Calculated properties

Compound; Symmetry; System; experiment; Theory; Result
IrPt2AgAl4; #47; -; -; GGA-PBEsol; heat of formation -0.70 eV/atom
Pt2Sn3; P21/m; +1.5% biaxial strain in the (010) plane; unstrained Pt2Sn3 (P63/mmc): volume = 21.08 Å³/atom (diffraction); CHGNet 0.3.0 (machine-learned potential); atomic volume 23.4 Å^3/atom